compound	symmetry	system	theory	remark	result	expt.
Co5Ni3	I-4m2	-	r²SCAN	-	density of electronic states g(E) within roughly 0.2 eV on either side of the Fermi level 0.772 states/eV per atom; spin polarisation of the electronic states near the Fermi level -65.13 %; highest spin magnetic moment among all atomic sites 1.988 Bohr magnetons	-
N2O	Pnma	at 2 GPa	r²SCAN+D3(BJ)	-	theoretical minimum direct band gap 6.160 eV	-
orthorhombic SnSe	Pnma	-	rev-vdW-DF2	-	volume per atom 27.4 Å3/atom	SnSe (Fm-3m): volume 27.27 Å³/atom (diffraction)
InCs$_{3}$F$_{6}$	I4/mmm	-	PBEsol	-	volume per atom 23.3 Å3/atom	-
SnPd$_{4}$Ag	F$\bar{4}$3m	-	LDA	-	density of electronic states g(E) within roughly 0.2 eV on either side of the Fermi level 0.587 states/eV per atom	-
ordered Hf$_{0.75}$Ti$_{0.25}$P	P$\bar{3}$m1	-	r²SCAN	-	volume per atom 17.3 Å3/atom	-
CoCr$_{4}$Ta$_{5}$	P4/mmm	-	PET-OMat-S (machine-learned potential)	-	B$_{0}$ 212 GPa	-
C$_{13}$H$_{10}$N$_{4}$Te$_{5}$	C2	under biaxial strain of -0.75% in the (010) plane	rVV10	-	volume per atom 14.7 Å3/atom	-
Np	P4/nmm	+1.2% biaxial strain in the (001) plane	r²SCAN+SOC	-	volume per atom 18.5 Å3/atom	unstrained Np (Pnma): volume 19.22 Å³/atom (diffraction)
Nb2Mo2CN3	P3m1	at 6 GPa	optB88-vdW	-	volume per atom 10.7 Å3/atom	-
Sr2PtAuGa12	I4/mmm	+2% biaxial strain in the (100) plane	r²SCAN+SOC	-	density of electronic states g(E) within roughly 0.4 eV on either side of the Fermi level 0.276 states/eV per atom	-
Al$_{3}$Pd$_{4}$La$_{2}$Si	P$\bar{4}$m2	(100) biaxial strain, ε$_{∥}$ = +2.4%, ε$_{⊥}$ = 0	r²SCAN	doubtful	density of electronic states g(E) within roughly 0.2 eV on either side of the Fermi level 0.583 states/eV per atom	-
Rb2LaYTe4	P2/m	-	PBEsol	-	hole eff. mass (directional harmonic avg.) 0.398 m₀; isotropic shear modulus μ (Hill approximation) 16.18 GPa; Young's modulus (Voigt–Reuss–Hill average) 40.76 GPa; Poisson's ratio ν$_{H}$ in the Hill approximation 0.260; isotropic aggregate V$_{P}$ 3.161 km/s	-
Mo2Ni	I4/mcm	+0.8% biaxial strain in the (001) plane	EAM (force field)	-	E$_{strained}$ − E$_{unstrained}$ 2.600 meV atom⁻¹; average in-plane stress (tensile positive) 3.647 GPa	-
ordered CaAl$_{1.5}$Ga$_{2.5}$	P2	-	HSE06	-	density of electronic states g(E) within roughly 0.2 eV on either side of the Fermi level 0.137 states/eV per atom	-
HfCs$_{2}$F$_{4}$I$_{2}$	I4/mmm	-	PBEsol	-	min. optical phonon freq. at Γ (imag. as negative) -29.39 cm^-1	-
scheelite-type HfGeO$_{4}$	-	-	HSE06	-	volume per atom 10.2 Å3/atom	volume 10.34 Å³/atom (diffraction)
NaGeP	R3m	-	r²SCAN	-	cell length a 3.636 Å; c 17.01 Å; mass per unit volume 3.238 g/cc; avg. NN distance r$_{NN}$ 2.603 Å	-
MgCaRb$_{2}$Sb$_{2}$	P$\bar{4}$m2	uniaxial strain ε = -0.5% along [001]	SCAN0	-	theoretical minimum direct band gap 2.714 eV; E$_{strained}$ − E$_{unstrained}$ 0.097 meV atom⁻¹; uniaxial stress (tension positive) -0.127 GPa	-
La2YCu3O6	C2/m	+1.5% biaxial strain in the (001) plane	r²SCAN	doubtful	hole eff. mass (directional harmonic avg.) 1.935 m₀	-
LuCuO2	R-3m	-	r²SCAN	-	formation energy from the elements -2.60 eV atom⁻¹	-
InCuPdTa	F$\bar{4}$3m	-	r²SCAN	-	mass per unit volume 11.98 g/cc; avg. NN distance r$_{NN}$ 2.758 Å; cell length a 6.369 Å; average distance from the Ta site to its 8 nearest neighbors 2.758 Å	-
Ca$_{2}$SrBaS$_{8}$	P422	-	PBEsol	-	formation energy from the elements -1.44 eV atom⁻¹	-
AlNiNbTa	F$\bar{4}$3m	same cell size and shape as TaMoNiAl	WC	-	density of electronic states g(E) within roughly 0.2 eV on either side of the Fermi level 1.377 states/eV per atom; average Fermi velocity 2.249 10⁵ m/s; highest spin magnetic moment among all atomic sites 0.000 Bohr magnetons	-